DFT results

According to r²SCAN, TiNb7 (P2/m) has a density of states within about 0.2 eV of the Fermi energy of 1.399 states/eV per atom.
According to GGA-PBE, Ba2FeNbO6 (P4/mmm) (-1.5% biaxial strain in the (001) plane) (remark: not the ground state) has a magnetic moment of 0.43 μB per atom.
At the GGA-PBE level, CuCoAl (Pmmm, No. 47) (lattice parameters set to CuRhAl values) shows a density of states within about 0.2 eV of the Fermi energy of 0.666 states/eV per atom, a mean magnitude of the group velocity on the Fermi surface of 4.231 10⁵ m/s, a maximum local spin moment of 0.000 μ_B and a DOS spin polarization near EF of -28.71 %.
According to DFT-LDA, ordered CdS0.2Te0.8 (R3m, No. 160) has an E_f of -0.34 eV atom⁻¹.
According to Stillinger-Weber (force field), ordered Cd0.8Zn0.2Te (Cm, No. 8) (biaxial ε∥ = -0.5%, (001) plane) has an atomic volume of 32.6 Å3/atom.
At the GGA-PBEsol level, EuCo2Al9 (P6/mmm, No. 191) (at 5 gigapascals) (remark: doubtful) shows a density of states within about 0.4 eV of the Fermi energy of 0.451 states/eV per atom and a DOS spin polarization near EF of 53.67 %.
At the GGA-PBEsol level, vacancy-ordered double perovskite Rb2SnCl6 shows a frequency of the lowest Γ-point optical mode (negative values denote imaginary frequencies) of 18.82 cm⁻¹.
At the GGA-PBEsol level, InB2N3 (Cmc21, No. 36) (biaxial ε∥ = +0.75%, (100) plane) shows a cell length a of 2.771 angstrom, a lattice parameter b of 16.28 angstrom, a cell parameter along the c axis of 4.457 angstrom, a crystallographic density Dx of 5.896 g cm⁻³, an average distance from each atom to its closest neighbor of 1.676 angstrom and a shortest In–X distance (X in the first shell) of 2.128 angstrom.
At the rev-vdW-DF2 level, B2NP (P-6m2) shows a bulk elastic modulus of 91 GPa.
According to GGA-PBE, Fe2CoPd (P4/mmm, No. 123) (biaxial ε∥ = -1.2%, (001) plane) has a density of states within about 0.2 eV of the Fermi energy of 0.773 states/eV per atom, a mean magnitude of the group velocity on the Fermi surface of 3.160 10⁵ m/s, a DOS spin polarization near EF of -61.28 %, a maximum local spin moment of 2.843 μ_B, an elastic strain energy of 2.228 meV/atom and a half-trace of the in-plane stress tensor (compression negative) of -1.996 GPa.
According to GGA-PBEsol, Y2Sc2AlInSb6 (P2/m, No. 10) has an atomic volume of 26.4 Å3/atom.
At the SevenNet-l3i5 (machine-learned potential) level, wurtzite ZnO (remark: without LO-TO splitting) shows a highest Γ-point phonon frequency of 512 cm⁻¹. As measured, it has a highest zone-centre phonon of 552 cm⁻¹ (the silent B1 mode, at 10 K, by inelastic neutron scattering, on a single crystal).
At the DFT-LDA level, a two-dimensional structure of Mn2AsPTe6 shows a maximum local spin moment of 2.017 μ_B.
At the GGA-PBEsol level, HfTi3Si3Ge (Pm) shows an E_f of -0.80 eV atom⁻¹.
According to r²SCAN, Sc3In2N5 (I4/mmm) (+0.75% uniaxial strain along [001]) has a hole effective mass (harmonic mean over directions) of 0.536 mₑ.
At the PET-MAD-S 1.6+D3(BJ) (machine-learned potential) level, orthorhombic perovskite BaTiO3 (biaxial ε∥ = -2.4%, (001) plane) shows an atomic volume of 12.4 Å3/atom. Measurements on unstrained BaTiO3 (Amm2) find a volume of 12.87 Å³/atom (diffraction).
At the HSE06@PBE level, Mg2TlInI8 (Cmmm, No. 65) shows a computed min. direct gap of 1.146 eV.
According to PBE+U, Gd3Au3Sb4 (I-43d, No. 220) has a cell length a of 10.01 angstrom. Experiment gives Gd3Au3Sb4 (I-43d) a = 9.864 Å (Au3Y3Sb4 type).
At the BLYP level, WSiAs (P4/nmm, No. 129) shows an atomic volume of 16.7 Å3/atom.
According to GGA-PBEsol, ordered Sc0.5Al0.5N (Pna21, No. 33) has an E_f of -1.62 eV atom⁻¹.
According to GGA-PBEsol, In3PAsSb (Cm, No. 8) (-1.5% [100] uniaxial strain) has an atomic volume of 28.8 Å3/atom.
According to PET-OMAD-S (machine-learned potential), beta-tridymite SiO2 (P63/mmc) (+1.6% uniaxial strain along [0001]) has a frequency of the lowest Γ-point optical mode (negative values denote imaginary frequencies) of -85.55 cm⁻¹.
According to GGA-PBE, antiferrodistortive SrTiO3 has an atomic volume of 12.2 Å3/atom. Experimentally, SrTiO3 (I4/mcm) has a volume of 11.84 Å³/atom (diffraction).
According to DFT-LDA, CsAu (Pm-3m) has a ne − no of 0.000.
According to SevenNet-0 (machine-learned potential), ordered Mg0.75Zn0.25Se (Cmmm, No. 65) has an atomic volume of 20.6 Å3/atom.
At the PBE+D3(BJ) level, AgCuAu2Sn2 (Immm, No. 71) (-0.75% [001] uniaxial strain) shows an atomic volume of 19.2 Å3/atom.
According to PBE+D4, CdZnSe2 (R3m) has an atomic volume of 25.8 Å3/atom.
According to MACE-MPA-0+D3(BJ) (machine-learned potential), Sc2AlBiO6 (R3, No. 146) (R3 chemical order, 88% hetero-pairs) has an E_f of -2.97 eV atom⁻¹.
At the r²SCAN level, Y6GaC2Pb (P4/mmm) shows a total DOS at the Fermi energy of 0.301 states/eV per atom.
According to HSE06@PBE, defect chalcopyrite ZnGa2Se4 (I-4, No. 82) has a computed min. direct gap of 2.419 eV. In the lab, ZnGa2Se4 (I-4) shows a band gap of 2.2 eV (defect chalcopyrite, 298 K, approximate).
According to GGA-PBEsol, Ni2AgCuAl2 (Amm2, No. 38) (lattice parameters set to Ni2AgCuIn2 values) has a density of states within about 0.2 eV of the Fermi energy of 0.420 states/eV per atom.
According to GGA-PBEsol, rock-salt FeO has a density of states within about 0.2 eV of the Fermi energy of 0.643 states/eV per atom, a mean magnitude of the group velocity on the Fermi surface of 3.033 10⁵ m/s, a DOS spin polarization near EF of -93.03 %, a Hill shear modulus of 47.85 GPa, a VRH Young's modulus of 133.4 GPa and a single-crystal elastic constant C11 of 316.0 GPa. Experimentally, it has a shear modulus of 47 GPa (wüstite, 298 K, polycrystalline average) and a C11 of 217 GPa (wüstite, single crystal).